We ran GGA-PBEsol on rhombohedral RbYO2 in #166 and found that its G_VRH is 51.51 GPa, its Young's modulus (Voigt–Reuss–Hill average) is 129.1 GPa, its second-order elastic constant C11 is 192.4 GPa, its second-order elastic constant C12 is 54.24 GPa and its second-order elastic constant C13 is 36.31 GPa.
When cubic Ba2SrSeO6 in #225 is calculated with GGA-PBEsol, the G_VRH is 56.62 GPa, the Young's modulus (Voigt–Reuss–Hill average) is 146.2 GPa, the second-order elastic constant C11 is 235.2 GPa, the second-order elastic constant C12 is 57.02 GPa and the second-order elastic constant C44 is 41.45 GPa.
When orthorhombic ordered Al0.5In0.25Ga0.25As0.25Sb0.75 in #38 is calculated with AM05, the G_VRH is 27.23 GPa, the Young's modulus (Voigt–Reuss–Hill average) is 69.10 GPa, the VRH Poisson's ratio is 0.269, the calculated Vickers hardness (empirical relation) is 4.112 GPa, the longitudinal wave velocity of the polycrystalline aggregate is 4.211 km s⁻¹ and the transverse wave speed cT in a polycrystalline solid is 2.369 km s⁻¹.
When trigonal RbCdGaBr6 in #149 is calculated with GGA-PBEsol, the G_VRH is 5.60 GPa, the Young's modulus (Voigt–Reuss–Hill average) is 14.93 GPa, the second-order elastic constant C11 is 30.81 GPa, the second-order elastic constant C12 is 16.21 GPa and the second-order elastic constant C13 is 10.00 GPa.
When In3GaPSb3 in Pm is calculated with SOGGA, the G_VRH is 22.06 GPa, the Young's modulus (Voigt–Reuss–Hill average) is 57.72 GPa, the VRH Poisson's ratio is 0.308, the calculated Vickers hardness (empirical relation) is 3.331 GPa, the longitudinal wave velocity of the polycrystalline aggregate is 3.786 km s⁻¹ and the transverse wave speed cT in a polycrystalline solid is 1.994 km s⁻¹.
We ran PET-OMat-S (machine-learned potential) on cubic La3GaC in #221 and found that its G_VRH is 33.23 GPa, its Young's modulus (Voigt–Reuss–Hill average) is 82.99 GPa, its second-order elastic constant C11 is 106.0 GPa, its second-order elastic constant C12 is 29.54 GPa, its second-order elastic constant C44 is 30.27 GPa and its VRH Poisson's ratio is 0.249.
We ran SevenNet-0 (machine-learned potential) on Nb3Mn2Pd in P4/mmm and found that its G_VRH is 53.09 GPa, its Young's modulus (Voigt–Reuss–Hill average) is 146.8 GPa, its second-order elastic constant C11 is 287.7 GPa, its second-order elastic constant C12 is 185.0 GPa, its second-order elastic constant C13 is 168.8 GPa and its second-order elastic constant C33 is 254.3 GPa.
When LaWN3 in P21/m is calculated with r²SCAN, the G_VRH is 45.13 GPa, the Young's modulus (Voigt–Reuss–Hill average) is 118.1 GPa, the VRH Poisson's ratio is 0.309, the longitudinal wave velocity of the polycrystalline aggregate is 4.756 km s⁻¹ and the transverse wave speed cT in a polycrystalline solid is 2.502 km s⁻¹.
Experiment gives CdTe (F-43m) at ambient pressure a shear modulus of 14.2 GPa, a Young's modulus of 37.3 GPa and a C11 of 53.8 GPa (single crystal, 300 K). Experiment gives CdTe (zincblende, F-43m) at ambient pressure a C12 of 36.81 GPa (298 K) and a C44 of 19.94 GPa (298 K). We ran GGA-PBEsol on zinc-blende CdTe in F-43m (at 2 GPa) and found that its G_VRH is 12.98 GPa, its Young's modulus (Voigt–Reuss–Hill average) is 35.88 GPa, its second-order elastic constant C11 is 61.03 GPa, its second-order elastic constant C12 is 45.71 GPa and its second-order elastic constant C44 is 18.48 GPa.
When monoclinic La3BiSe3 in #12 is calculated with SevenNet-l3i5+D3(BJ) (machine-learned potential), the G_VRH is 13.21 GPa, the Young's modulus (Voigt–Reuss–Hill average) is 34.84 GPa, the VRH Poisson's ratio is 0.319, the longitudinal wave velocity of the polycrystalline aggregate is 2.923 km s⁻¹, the transverse wave speed cT in a polycrystalline solid is 1.507 km s⁻¹ and the Debye temperature from elastic constants is 153.3 K.
We ran Stillinger-Weber (force field) on tetragonal ordered Cd0.8Zn0.2S in #119 and found that its G_VRH is 37.13 GPa, its Young's modulus (Voigt–Reuss–Hill average) is 93.71 GPa, its second-order elastic constant C11 is 126.3 GPa, its second-order elastic constant C12 is 30.84 GPa, its second-order elastic constant C13 is 42.65 GPa and its second-order elastic constant C33 is 106.3 GPa.
We ran PET-OMAD-S (machine-learned potential) on alpha-VIr in Cmmm and found that its G_VRH is 116.6 GPa, its Young's modulus (Voigt–Reuss–Hill average) is 307.2 GPa, its VRH Poisson's ratio is 0.317, its longitudinal wave velocity of the polycrystalline aggregate is 5.369 km s⁻¹, its transverse wave speed cT in a polycrystalline solid is 2.777 km s⁻¹ and its Debye temperature from elastic constants is 390.1 K.
We ran GGA-PBEsol on trigonal In3Ga3As4P2 in #156 and found that its G_VRH is 33.90 GPa, its Young's modulus (Voigt–Reuss–Hill average) is 86.49 GPa, its second-order elastic constant C11 is 113.4 GPa, its second-order elastic constant C12 is 40.98 GPa, its second-order elastic constant C13 is 35.06 GPa and its second-order elastic constant C33 is 130.0 GPa.
We ran EAM (force field) on tetragonal CoNiCu in #99 and found that its G_VRH is 70.50 GPa, its Young's modulus (Voigt–Reuss–Hill average) is 184.1 GPa, its second-order elastic constant C11 is 281.8 GPa, its second-order elastic constant C12 is 66.02 GPa, its second-order elastic constant C13 is 130.3 GPa and its second-order elastic constant C33 is 204.0 GPa.
We ran GGA-PBEsol on tetragonal ordered HfSn0.5Si0.5O4 in #119 and found that its G_VRH is 68.59 GPa, its Young's modulus (Voigt–Reuss–Hill average) is 185.8 GPa, its highest Γ-point phonon frequency of the simulation cell is 943.0 cm^-1, its VRH Poisson's ratio is 0.354, its longitudinal wave velocity of the polycrystalline aggregate is 6.411 km s⁻¹ and its transverse wave speed cT in a polycrystalline solid is 3.047 km s⁻¹.
When monoclinic Nb4CN3 in #10 is calculated with MACE-MPA-0 (machine-learned potential), the G_VRH is 157.2 GPa, the Young's modulus (Voigt–Reuss–Hill average) is 407.6 GPa, the VRH Poisson's ratio is 0.297, the longitudinal wave velocity of the polycrystalline aggregate is 8.197 km s⁻¹, the transverse wave speed cT in a polycrystalline solid is 4.407 km s⁻¹ and the Debye temperature from elastic constants is 660.3 K.
When rhombohedral ordered Hg0.2Zn0.8S0.2Se0.8 in #160 is calculated with PET-OMat-S (machine-learned potential), the G_VRH is 24.04 GPa, the Young's modulus (Voigt–Reuss–Hill average) is 62.75 GPa, the second-order elastic constant C11 is 88.37 GPa, the second-order elastic constant C12 is 35.72 GPa, the second-order elastic constant C13 is 32.90 GPa and the second-order elastic constant C33 is 103.9 GPa.
We ran PET-MAD-S 1.6 (machine-learned potential) on cubic ordered Sr0.5Ca0.5Cu in #225 and found that its G_VRH is 17.92 GPa, its Young's modulus (Voigt–Reuss–Hill average) is 46.17 GPa, its second-order elastic constant C11 is 61.97 GPa, its second-order elastic constant C12 is 23.58 GPa, its second-order elastic constant C44 is 17.11 GPa and its VRH Poisson's ratio is 0.288.
We ran GGA-PBEsol on monoclinic ordered In0.6Ga0.2Al0.2As in #8 and found that its G_VRH is 31.37 GPa, its Young's modulus (Voigt–Reuss–Hill average) is 80.29 GPa, its VRH Poisson's ratio is 0.280, its calculated Vickers hardness (empirical relation) is 4.736 GPa, its longitudinal wave velocity of the polycrystalline aggregate is 4.425 km s⁻¹ and its transverse wave speed cT in a polycrystalline solid is 2.447 km s⁻¹.
When pyrite-type ruthenium disulfide in #205 (external pressure of 9 GPa) is calculated with GGA-PBEsol, the G_VRH is 142.9 GPa, the Young's modulus (Voigt–Reuss–Hill average) is 357.6 GPa, the second-order elastic constant C11 is 515.8 GPa, the second-order elastic constant C12 is 102.1 GPa and the second-order elastic constant C44 is 111.1 GPa.
When trigonal GaAl2BN4 in #156 is calculated with PET-OMAD-S (machine-learned potential), the G_VRH is 92.88 GPa, the Young's modulus (Voigt–Reuss–Hill average) is 243.4 GPa, the second-order elastic constant C11 is 321.9 GPa, the second-order elastic constant C12 is 191.1 GPa, the second-order elastic constant C13 is 100.7 GPa and the second-order elastic constant C33 is 500.2 GPa.
When Fe6Co3SiGe2 in C2/m is calculated with PET-OMat-S (machine-learned potential), the G_VRH is 47.26 GPa, the Young's modulus (Voigt–Reuss–Hill average) is 129.1 GPa, the highest Γ-point phonon frequency of the simulation cell is 329.6 cm^-1, the mixing enthalpy with respect to P4/mmm Fe2CoGe and P4/mmm Fe2CoSi is 3.100 meV/atom, the VRH Poisson's ratio is 0.366 and the longitudinal wave velocity of the polycrystalline aggregate is 5.229 km s⁻¹.
When Ni3Zn3Ge in R-3m is calculated with HSE, the G_VRH is 42.81 GPa, the Young's modulus (Voigt–Reuss–Hill average) is 116.2 GPa, the second-order elastic constant C11 is 225.1 GPa, the second-order elastic constant C12 is 110.5 GPa, the second-order elastic constant C13 is 85.14 GPa and the second-order elastic constant C33 is 209.9 GPa.
We ran PET-OMAD-S (machine-learned potential) on orthorhombic Ge8SiC in #44 and found that its G_VRH is 45.85 GPa, its Young's modulus (Voigt–Reuss–Hill average) is 115.4 GPa, its VRH Poisson's ratio is 0.258, its calculated Vickers hardness (empirical relation) is 6.923 GPa, its longitudinal wave velocity of the polycrystalline aggregate is 5.216 km s⁻¹ and its transverse wave speed cT in a polycrystalline solid is 2.978 km s⁻¹.
When rhombohedral YZrP2 in #166 is calculated with PET-MAD-S 1.6 (machine-learned potential), the G_VRH is 57.74 GPa, the Young's modulus (Voigt–Reuss–Hill average) is 145.5 GPa, the second-order elastic constant C11 is 175.4 GPa, the second-order elastic constant C12 is 51.41 GPa, the second-order elastic constant C13 is 76.89 GPa and the second-order elastic constant C33 is 147.8 GPa.
In the lab, Mg2GeO4 (Pnma) shows a transverse speed of sound of 4.22 km/s (polycrystal, 98.3% dense, 293 K, ultrasonic). In the lab, Mg2GeO4 (olivine structure, Pnma) shows a longitudinal speed of sound of 7.4 km/s (polycrystal, bulk density 4.028 g/cm3). In the lab, Mg2GeO4 (spinel, Fd-3m) shows a shear modulus of 110 GPa (single crystal, 298 K). When orthorhombic magnesium orthogermanate in #74 is calculated with PET-OMAD-S (machine-learned potential), the G_VRH is 87.82 GPa, the Young's modulus (Voigt–Reuss–Hill average) is 220.8 GPa, the VRH Poisson's ratio is 0.257, the longitudinal wave velocity of the polycrystalline aggregate is 7.986 km s⁻¹, the transverse wave speed cT in a polycrystalline solid is 4.566 km s⁻¹ and the Debye temperature from elastic constants is 691.3 K.
We ran PET-OMAD-S (machine-learned potential) on trigonal YSc4AlN6 in #164 and found that its G_VRH is 138.8 GPa, its Young's modulus (Voigt–Reuss–Hill average) is 337.1 GPa, its second-order elastic constant C11 is 387.9 GPa, its second-order elastic constant C12 is 112.1 GPa, its second-order elastic constant C13 is 88.53 GPa and its second-order elastic constant C33 is 415.2 GPa.
We ran SevenNet-0 (machine-learned potential) on hexagonal SrPtO3 in #182 and found that its G_VRH is 29.31 GPa, its Young's modulus (Voigt–Reuss–Hill average) is 78.86 GPa, its second-order elastic constant C11 is 108.3 GPa, its second-order elastic constant C12 is 68.41 GPa, its second-order elastic constant C13 is 60.06 GPa and its second-order elastic constant C33 is 186.4 GPa.
When orthorhombic Ti3Os in #71 is calculated with PET-OMat-S (machine-learned potential), the G_VRH is 74.09 GPa, the Young's modulus (Voigt–Reuss–Hill average) is 190.8 GPa, the VRH Poisson's ratio is 0.287, the longitudinal wave velocity of the polycrystalline aggregate is 5.341 km s⁻¹, the transverse wave speed cT in a polycrystalline solid is 2.917 km s⁻¹ and the Debye temperature from elastic constants is 385.0 K.
We ran MACE-MPA-0 (machine-learned potential) on rhombohedral Nb3Mo4 in #160 and found that its G_VRH is 80.87 GPa, its Young's modulus (Voigt–Reuss–Hill average) is 220.5 GPa, its second-order elastic constant C11 is 382.0 GPa, its second-order elastic constant C12 is 206.6 GPa, its second-order elastic constant C13 is 232.7 GPa and its second-order elastic constant C33 is 313.2 GPa.
When trigonal CdHg2Zn3Se6 in #156 is calculated with Stillinger-Weber (force field), the G_VRH is 25.42 GPa, the Young's modulus (Voigt–Reuss–Hill average) is 66.77 GPa, the second-order elastic constant C11 is 104.6 GPa, the second-order elastic constant C12 is 45.32 GPa, the second-order elastic constant C13 is 37.52 GPa and the second-order elastic constant C33 is 90.09 GPa.
When rhombohedral KHI2 in #166 is calculated with SevenNet-0 (machine-learned potential) (remark: doubtful: it relaxed to a cell whose proportions differ from the given one's by over 8%), the G_VRH is 1.94 GPa, the Young's modulus (Voigt–Reuss–Hill average) is 5.29 GPa, the second-order elastic constant C11 is 7.69 GPa, the second-order elastic constant C12 is 3.43 GPa, the second-order elastic constant C13 is 7.19 GPa and the second-order elastic constant C33 is 17.84 GPa.